First-principles data

When Li18AuTa17O36 in P3m1 is calculated with r2SCAN, the shear elastic modulus is 95 GPa and the Young's modulus (Y) is 239 GPa.
When Ge4Se9 in Pca21 is calculated with r2SCAN+rVV10, the E_exf per unit area is 12.3 meV Å⁻² and the exfoliation energy E_exf (dispersion term omitted) is 2.14 meV Å⁻².
We ran r2SCAN+rVV10 on Na2PdSe2(010) surface in Cmc21 and found that its surface energy γ is 0.62 J m-2.
We ran r2SCAN on Ti2ZnN MAX phase and found that its ΔEf is -1.14 eV atom⁻¹.
We ran r2SCAN on the (102) surface of MgHgZn2Se4 in I-42m and found that its surface energy γ is 0.37 J m-2.
When Rb(O2)3 in C2/c is calculated with r2SCAN, the magnetization M is 0.00 Bohr magnetons per atom.
When CaGaP in Pnma is calculated with r2SCAN+rVV10, the D_calc is 3.63 g/cm^3, the formation energy with respect to competing phases is 12 meV atom⁻¹, the cohesive energy is 3.88 eV atom⁻¹ and the total density of states (TDOS) at EF is 0.05 per eV per atom.
We ran the study of doping limits (r2SCAN, against HSE06's band edges) on wurtzite gallium nitride in P63mc and found that its n-type doping limit (E_CBM − EF) is -1.21 eV and its p-type Fermi level limit above Ev is 0.15 eV.
We ran r2SCAN on titanium monochloride in Fm-3m and found that its ΔEf is -0.62 eV atom⁻¹.
When CuCdGaS3 in Cm is calculated with HSE06, the HSE06 hole complexity factor is 4.6, the HSE06 hole effective mass along the lightest direction is 0.28 mₑ, the largest principal hole effective mass (HSE06) is 39.86 mₑ, the smallest HSE06 direct gap between the top two valence bands near the band edge is 0.25 eV, the assured hole complexity factor calculated with the HSE06 hybrid functional is 3.6 and the assured hole DOS mass mdh calculated with the HSE06 hybrid functional is 1.47 mₑ.
We ran an estimate of Ce³⁺'s light (r2SCAN+U ΔSCF and a learned potential's force constants, scaled to measurement) on BaSi2O2N2 in Pbcn and found that its estimated Eem (Ce³⁺, 5d→4f) is 3.11 eV.
We ran r2SCANh on Li3InNb8O22 in P1 and found that its ΔEf is -2.74 eV atom⁻¹.
We ran HSE06 on AgMgGaTe3 in C2221 and found that its computed bandgap energy is 1.77 eV.
We ran r2SCAN on ZnAlBS4 in I-4 and found that its ΔEf is -0.89 eV atom⁻¹.
We ran r2SCAN on YCu4Al2 in I4/mmm and found that its mean atomic volume is 14.7 Å³ per atom.
We ran r2SCAN on Sc4Sn2N in I4/mmm and found that its shear elastic modulus is 47 GPa and its Young's modulus (Y) is 120 GPa.
We ran r2SCAN+rVV10 on Ba3Hf2O7 in I4/mmm and found that its magnetization M is 0.00 Bohr magnetons per atom.
When Tb2PdO4 in Cmce is calculated with r2SCAN (remark: 4f moments left out), the magnetization M is 0.00 Bohr magnetons per atom.
When cadmium cyanamide in I-42d is calculated with r2SCAN+rVV10, the ΔEf is 0.03 eV atom⁻¹.
When K6PdGe2(01-12) surface in R-3m is calculated with r2SCAN, the WF is 1.99 eV.
We ran r2SCAN on LaIr2B2 in Fddd and found that its shear elastic modulus is 60 GPa and its Young's modulus (Y) is 163 GPa.
When Ac2Sn3 in P-1 is calculated with r2SCAN, the mean atomic volume is 33.4 Å³ per atom.
When beta-Mg3As2 in P-3m1 is calculated with r2SCAN+rVV10, the shear elastic modulus is 28 GPa and the Young's modulus (Y) is 72 GPa.
We ran r2SCAN on Ga2SbP in P-4m2 and found that its compression modulus is 67 GPa.
When interstitial oxygen in BaSn2S3 in P21/m is calculated with r2SCAN+rVV10, against HSE06's band edges, the energy of the defect's acceptor level (E_VBM = 0) is 1.12 eV and the depth ΔE of the deepest defect level from the closer of Ec and Ev is 0.73 eV.
When HoTeI in Pmmn is calculated with r2SCAN+D4, the D_calc is 6.08 g/cm^3 and the formation energy with respect to competing phases is 4 meV atom⁻¹.
We ran LDA on the (10-11) surface of InHf4N3 in P63/mmc and found that its surface energy γ is 2.21 J m-2.
When Li2MnBr6 in R-3 is calculated with HSE06, the computed smallest direct gap is 1.59 eV.
When Hf3NbB4 in Amm2 is calculated with r2SCAN, the D_calc is 11.16 g/cm^3, the formation energy with respect to competing phases is 23 meV atom⁻¹, the cohesive energy is 7.08 eV atom⁻¹ and the total density of states (TDOS) at EF is 0.38 per eV per atom.
We ran HSE06+D3 on silicon diselenide in Ibam and found that its mean atomic volume is 26.3 Å³ per atom. In the lab, SiSe2 (Ibam) shows a volume of 28.25 Å³/atom (diffraction).
We ran r2SCAN on Pr2Pd3Al5 in Ibam and found that its ΔEf is -0.82 eV atom⁻¹.
When Hf4BN2(130) surface in Cmcm is calculated with the study of adsorption in HSE06 (starting from r2SCAN's structures), the HSE06 ΔE_ads(H) is -1.55 eV.